{"compound": "FO5V3", "space_group": "No. 31", "method": "r²SCAN+U+rVV10", "ρ [g/cm^3]": 4.60, "DOS(EF) [per eV per atom]": 0.174}
{"compound": "Br6Rb3Sc", "space_group": "No. 14", "method": "PBE", "formation energy from the elements [eV/atom]": -1.79}
{"compound": "L12 Pd3Sc", "space_group": "No. 221", "method": "r²SCAN", "volume [A^3/atom]": 15.7, "experiment": "volume = 15.50 Å³/atom (diffraction)"}
{"compound": "alpha-hafnium nitride bromide", "method": "HSEsol", "net magnetization [Bohr magnetons per atom]": 0.00}
{"compound": "CoF6MgMn", "space_group": "No. 65", "method": "r²SCAN+U", "volume [A^3/atom]": 11.9}
{"compound": "Be2Li10O7", "space_group": "No. 2", "method": "PBE", "volume [A^3/atom]": 8.5}
{"compound": "Cl2Co3O10Se4", "space_group": "No. 12", "method": "r²SCAN+rVV10", "net magnetization [Bohr magnetons per atom]": 0.16}
{"compound": "Cl6MnNb", "space_group": "No. 149", "system": "u: 6.0, double counting: following, kelvin: 600", "method": "PBEsol+DMFT at 600 K with U = 6 eV", "share of the density of states projected onto magnetic ions at the poorer gap edge in dynamical mean-field theory (0 if there is no gap or a wide band sets it) [%]": 73}
{"compound": "Ag2SnTe2", "space_group": "P-3m1", "method": "HSEsol", "net magnetization [Bohr magnetons per atom]": 0.00}
{"compound": "Cu3LiSe3", "space_group": "No. 166", "system": "pH: 7", "method": "a Pourbaix diagram (r²SCAN+rVV10, with tabulated energies of ions and oxides)", "Pourbaix decomposition energy at pH 7 and 1.23 V [eV/atom]": 2.17, "fraction of non-O, non-H atoms dissolved or released as gas at pH 7 and 1.23 V [%]": 57, "volume ratio of oxygen-containing solid products to the parent phase at pH 7 and 1.23 V": 0.5}
{"compound": "H2NiO4Sn", "space_group": "No. 14", "method": "r²SCAN+rVV10", "ρ [g/cm^3]": 5.84, "cohesive energy Ec [eV/atom]": 4.52}
{"compound": "RbNaCu4P2", "space_group": "R3m", "method": "HSE06", "volume [A^3/atom]": 25.0}